Crystal; Space group; Case; measured; Theory; Remark; Result
Ir₂Si; P6₃/mmc, no. 194; -; Ir2Si (Pnma): density 17.066 g/cm³ (X-ray); DFT (r2SCAN); -; "length of lattice vector a 4.163 Å; cell length c 5.461 Å; density ρ 16.72 g/cm³; average nearest-neighbor distance 2.512 Å; shortest Si nearest-neighbour distance 2.403 Å; longest Si–X distance (X = first-shell neighbor) 2.403 Å"
ordered AlSe₀.₅S₀.₅; P-6m2, no. 187; biaxially strained by -0.8% in the (0001) plane; -; PBE+D3(BJ); -; "length of lattice vector a 3.610 Å; cell length c 16.03 Å; density ρ 3.029 g/cm³; average nearest-neighbor distance 2.376 Å; shortest Al nearest-neighbour distance 2.331 Å; longest Al–X distance (X = first-shell neighbor) 2.572 Å"
TiSiN2O; Cc; -1.2% biaxial strain in the (001) plane; -; DFT (PBEsol); -; "length of lattice vector a 9.428 Å; b 5.737 Å; cell length c 5.132 Å; density ρ 2.871 g/cm³; average nearest-neighbor distance 1.704 Å; shortest Si nearest-neighbour distance 1.632 Å"
YSc2AlN4; C2; +0.75% biaxial strain in the (100) plane; -; DFT (PBEsol); -; "length of lattice vector a 6.325 Å; b 12.73 Å; cell length c 5.579 Å; density ρ 4.727 g/cm³; average nearest-neighbor distance 2.161 Å; shortest Sc nearest-neighbour distance 2.140 Å"
Ba₃RuMn₂O₉; Cm, no. 8; -; -; PBE+U; -; "length of lattice vector a 10.20 Å; b 5.745 Å; cell length c 8.006 Å; angle between the a and c axes of the conventional cell 115.3 deg"
In3Ga2As5; Cm; -3% biaxial strain in the (100) plane; -; DFT (PBE); -; "length of lattice vector a 14.13 Å; b 4.120 Å; cell length c 10.09 Å; density ρ 5.470 g/cm³; average nearest-neighbor distance 2.512 Å; shortest As nearest-neighbour distance 2.444 Å"
RuMn₃Te₈; R-3, no. 148; -; -; DFT (PBEsol); -; "length of lattice vector a 8.960 Å; cell length c 10.98 Å; density ρ 8.393 g/cm³; average nearest-neighbor distance 2.604 Å"
RuCoAl₂; P2₁, no. 4; biaxially strained by -1.5% in the (100) plane; -; DFT (LDA); -; "length of lattice vector a 4.714 Å; b 4.556 Å; cell length c 4.593 Å; density ρ 7.203 g/cm³; average nearest-neighbor distance 2.374 Å; shortest Ru nearest-neighbour distance 2.422 Å"
ordered GeTe₀.₅Se₀.₅; R3m, no. 160; -; -; DFT (PBEsol); -; "length of lattice vector a 4.047 Å; cell length c 40.60 Å; density ρ 6.087 g/cm³; average nearest-neighbor distance 2.748 Å; shortest Ge nearest-neighbour distance 2.682 Å; longest Ge–X distance (X = first-shell neighbor) 3.098 Å"
TiTaCN; R3m, no. 160; -; -; DFT (LDA); -; "length of lattice vector a 3.049 Å; cell length c 14.98 Å; density ρ 10.52 g/cm³; average nearest-neighbor distance 2.138 Å; shortest C nearest-neighbour distance 2.109 Å; longest C–X distance (X = first-shell neighbor) 2.160 Å"
GaAlO₃; Cm, no. 8; biaxially strained by +2% in the (001) plane; -; DFT (PBEsol); -; "length of lattice vector a 12.28 Å; b 3.043 Å; cell length c 5.683 Å; density ρ 4.669 g/cm³; average nearest-neighbor distance 1.837 Å; shortest Ga nearest-neighbour distance 1.823 Å"
Zn4S3Se; Pm; -; -; DFT (r2SCAN); -; "length of lattice vector a 6.325 Å; b 3.851 Å; cell length c 6.674 Å; density ρ 4.460 g/cm³; average nearest-neighbor distance 2.345 Å; angle between the a and c axes of the conventional cell 90.02 deg"
monoclinic Li₂MnO₃; -; -; a = 4.928, b = 8.527, c = 5.022 Å (monoclinic layered, honeycomb ordered, synchrotron powder diffraction, on the paper's own axes), density 3.9 g/cm³ (monoclinic); DFT (PBEsol); not the ground state; "length of lattice vector a 4.894 Å; b 8.465 Å; cell length c 4.979 Å; density ρ 3.988 g/cm³; average nearest-neighbor distance 1.935 Å; angle between the a and c axes of the conventional cell 109.4 deg"
TaVS₅; Pm, no. 6; -; -; DFT (PBEsol); -; "length of lattice vector a 4.595 Å; b 4.152 Å; cell length c 7.353 Å; density ρ 4.645 g/cm³; average nearest-neighbor distance 2.286 Å; angle between the a and c axes of the conventional cell 91.60 deg"
ZrTi₃MoN₅; R3m, no. 160; biaxially strained by -2.4% in the (0001) plane; -; DFT (PBEsol); -; "length of lattice vector a 2.950 Å; cell length c 38.32 Å; density ρ 6.913 g/cm³; average nearest-neighbor distance 2.107 Å; shortest Zr nearest-neighbour distance 2.215 Å; longest Zr–X distance (X = first-shell neighbor) 2.240 Å"
8H-zinc monosulfide; -; -; "a = 3.82, c = 24.96 Å (8H); ZnS (phase not stated): density 4.1 g/cm³"; DFT (PBE); -; "length of lattice vector a 3.848 Å; cell length c 25.16 Å; density ρ 4.011 g/cm³; average nearest-neighbor distance 2.357 Å"
face-centered cubic Pm; -; -; Pm (hcp, P63/mmc): density 7.26 g/cm³; DFT (PBE); -; "length of lattice vector a 5.149 Å; density ρ 7.051 g/cm³; average nearest-neighbor distance 3.641 Å"
ordered Ga₀.₅Al₀.₅N; P3m1, no. 156; -; -; DFT (r2SCAN); -; "length of lattice vector a 3.147 Å; cell length c 15.27 Å; density ρ 4.745 g/cm³; average nearest-neighbor distance 1.909 Å; shortest Al nearest-neighbour distance 1.892 Å; longest Al–X distance (X = first-shell neighbor) 1.908 Å"
Ge8SiC; Imm2; -; -; DFT (PBE); -; "length of lattice vector a 3.884 Å; b 3.888 Å; cell length c 27.66 Å; density ρ 4.938 g/cm³; average nearest-neighbor distance 2.360 Å; shortest C nearest-neighbour distance 2.205 Å"
IrCo₂; P-3m1, no. 164; under uniaxial strain of -2.4% in the [0001] direction; -; DFT (PBEsol); not the ground state; "length of lattice vector a 2.609 Å; cell length c 5.986 Å; density ρ 14.60 g/cm³; average nearest-neighbor distance 2.440 Å; shortest Ir nearest-neighbour distance 2.562 Å; longest Ir–X distance (X = first-shell neighbor) 2.609 Å"
Ru2PtNi; P2/m; at 3 GPa; -; DFT (PBE); -; "length of lattice vector a 4.585 Å; b 2.682 Å; cell length c 4.635 Å; density ρ 14.04 g/cm³; average nearest-neighbor distance 2.656 Å; shortest Ni nearest-neighbour distance 2.656 Å"
rock-salt stannous selenide; -; -; "a = 6.02 Å (halite, 298 K); SnSe (Pnma): density 6.179 g/cm³ (273 K)"; DFT (PBEsol); -; "length of lattice vector a 5.942 Å; density ρ 6.258 g/cm³; average nearest-neighbor distance 2.971 Å"
LuScSi₂O₇; C2, no. 5; biaxially strained by +3.6% in the (100) plane; -; DFT (PBEsol); -; "length of lattice vector a 6.452 Å; b 8.940 Å; cell length c 4.869 Å; density ρ 4.720 g/cm³; average nearest-neighbor distance 1.740 Å; shortest Sc nearest-neighbour distance 2.123 Å"
Ti₃Ru₂Al₃; Pmm2, no. 25; under uniaxial strain of -0.8% in the [100] direction; -; DFT (PBE); -; "length of lattice vector a 3.151 Å; b 4.356 Å; cell length c 8.759 Å; density ρ 5.893 g/cm³; average nearest-neighbor distance 2.622 Å; shortest Al nearest-neighbour distance 2.547 Å"